Calculated properties

HSE06 gives tetragonal Al5Pt2Co2Rh (space group P4/mmm) an electronic density of states near the Fermi level (within about 0.2 eV) of 0.211 states/eV per atom, a spin polarization P close to the Fermi level of 0.84 % and a maximum local spin moment of 1.438 Bohr magnetons. r²SCAN gives rhombohedral InLa2Te (space group R-3m) an electronic density of states near the Fermi level (within about 0.2 eV) of 0.514 states/eV per atom, a ⟨vF⟩ of 4.423 10⁵ m/s, a modulus of rigidity (Hill average) of 21.39 GPa, a Hill-averaged Young's modulus of 56.02 GPa, a C11 of 73.61 GPa and a C12 of 26.62 GPa. r²SCAN predicts that orthorhombic AgPtIr2W4 (space group Pmm2) ((001)-plane biaxial strain: -0.5%) has an electronic density of states near the Fermi level (within about 0.2 eV) of 0.498 states/eV per atom, an energy difference ΔE with respect to the unstrained lattice of 1.560 meV atom⁻¹ and an average in-plane normal stress (+ tensile, − compressive) of -3.246 GPa. N12 predicts that tetragonal GaMnNi2 (space group I4/mmm) has an electronic density of states near the Fermi level (within about 0.2 eV) of 0.574 states/eV per atom, a ⟨vF⟩ of 3.419 10⁵ m/s, a spin polarization P close to the Fermi level of -20.38 %, a maximum local spin moment of 3.130 Bohr magnetons, a spin-orbit-induced magnetic anisotropy energy (positive for an easy axis) of -0.142 meV atom⁻¹ and a volumetric magnetocrystalline anisotropy Kmc (positive for easy axis, negative for easy plane) of -1.953 MJ/m³. When GaMnNi2 (L2_1, Fm-3m) is measured, the ordered moment is 2.74 μB (for Mn, extrapolated to 0 K, polarised neutron scattering). When GaMnNi2 (martensite) is measured, the magnetic anisotropy constant is 0.117 MJ/m³ (single crystal, uniaxial constant Ku, martensite phase). GGA-PBEsol predicts that TaNi6Cd (space group P4/mmm) (-1% biaxial strain in the (001) plane) has an electronic density of states near the Fermi level (within about 0.2 eV) of 0.819 states/eV per atom, an energy difference ΔE with respect to the unstrained lattice of 2.120 meV atom⁻¹ and an average in-plane normal stress (+ tensile, − compressive) of -2.697 GPa. GGA-PBEsol predicts that monoclinic GaInTa4 (space group C2/m) has an electronic density of states near the Fermi level (within about 0.2 eV) of 0.814 states/eV per atom. HSE06 gives monoclinic TiZrSc6O2 (space group Cm) an electronic density of states near the Fermi level (within about 0.2 eV) of 0.702 states/eV per atom. r²SCAN gives trigonal Mn2CaSb2 (space group P-3m1) (at the lattice parameters of CaMn2Bi2) an electronic density of states near the Fermi level (within about 0.2 eV) of 0.269 states/eV per atom, a spin polarization P close to the Fermi level of -69.52 % and a maximum local spin moment of 4.424 Bohr magnetons. When Mn2CaSb2 (P-3m1) is measured, the ordered moment is 3.38 μB (for Mn, by neutron diffraction, on a powder, where another study found 2.8 μB).